Computed values

SiSe<sub>2</sub> (C2)
functional: PBEsol
atomic volume: 30.7 Å³/atom
experimental value: SiSe2 (Ibam): volume 28.25 Å³/atom (diffraction)

B2 TiCo
functional: PBE
total magnetic moment per atom: 0.44 μ_B/atom

zinc-blende VN
functional: r2SCAN
atomic volume: 10.7 Å³/atom
experimental value: VN (Fm-3m): volume 8.79 Å³/atom (diffraction)

Ta<sub>2</sub>Si (tantalum silicide) (I4/mcm)
functional: r2SCAN
density of states within about 0.2 eV of the Fermi energy: 0.535 states/eV per atom

Ti<sub>2</sub>HfCN<sub>2</sub> (Imm2), -1% uniaxial strain along [100]
functional: PBEsol
density of states within about 0.2 eV of the Fermi energy: 0.355 states/eV per atom
strain-induced change in total energy: 1.435 meV/atom
applied uniaxial stress (σ > 0 for tension): -4.547 GPa

Pb3C2Ge (P3m1)
functional: PET-MAD-S 1.6 (machine-learned potential)
remark: without LO-TO splitting
highest-frequency Γ mode without LO–TO splitting: 467 cm^-1

Sn<sub>3</sub>Sb (tin antimonide) (Pmmm)
functional: r2SCAN
density of states within about 0.2 eV of the Fermi energy: 0.526 states/eV per atom

LiMnRhO4 (Imma), -2% uniaxial strain along [100]
functional: PBEsol
total magnetic moment per atom: 0.43 μ_B/atom

In<sub>2</sub>CS (R3m)
functional: PET-MAD-S 1.6 (machine-learned potential)
lowest q = 0 optical phonon frequency ν<sub>opt</sub> (minus sign if imaginary): 70.20 cm^-1

hexagonal GeO<sub>2</sub>, -2% biaxial strain in the (10-10) plane
functional: PBE
strain-induced change in total energy: 3.481 meV/atom
direction-averaged in-plane stress σ<sub>ip</sub> (positive for tension): -1.655 GPa

Fe-Pt-Ni compound FePtNi<sub>2</sub> (P2/m), +0.75% biaxial strain in the (010) plane
functional: MACE-MPA-0 (machine-learned potential)
atomic volume: 12.7 Å³/atom

La<sub>3</sub>Sc<sub>2</sub>N<sub>5</sub> (lanthanum scandium nitride) (C2/m), at 6 GPa
functional: PBEsol
atomic volume: 14.7 Å³/atom